Computed values

- orthorhombic CdSSeZn (No. 24): r²SCAN atomic volume 23.8 Å³/atom
- orthorhombic ordered HgTe0.25S0.75 (No. 31): r²SCANh atomic volume 27.9 Å³/atom
- MgHf4N5 (C2/m): r²SCAN atomic volume 11.4 Å³/atom
- monoclinic La2MgO6Pd (No. 14): HSE06 atomic volume 12.2 Å³/atom
- La3Ni2Si2N3 (I4/mmm): r²SCAN atomic volume 15.9 Å³/atom
- orthorhombic IrNiZr (No. 74): r²SCAN atomic volume 15.2 Å³/atom
- cubic Be2CuIr (No. 225): r²SCAN atomic volume 10.2 Å³/atom
- Ag2In2SeS3 (C2): r²SCAN atomic volume 25.4 Å³/atom
- cubic CuSeTe (No. 198): r²SCAN+rVV10 atomic volume 21.3 Å³/atom
- tetragonal AlSb3Ti2 (No. 115): r²SCAN atomic volume 20.4 Å³/atom
- DyFe6Ge6 (Cmcm): r²SCAN atomic volume 14.2 Å³/atom
- TmMnO3 (P63cm): r²SCAN atomic volume 11.9 Å³/atom
- trigonal Ir2V (No. 164): r²SCAN atomic volume 14.0 Å³/atom
- rock salt titanium(III) nitride: r²SCAN atomic volume 9.5 Å³/atom [lab value: volume 9.51 Å³/atom (diffraction)]
- triclinic Cd15Hg16MoO16Se16 (No. 1): r²SCAN atomic volume 21.7 Å³/atom
- ZrNbSe4 (P2/m): rev-vdW-DF2 atomic volume 23.1 Å³/atom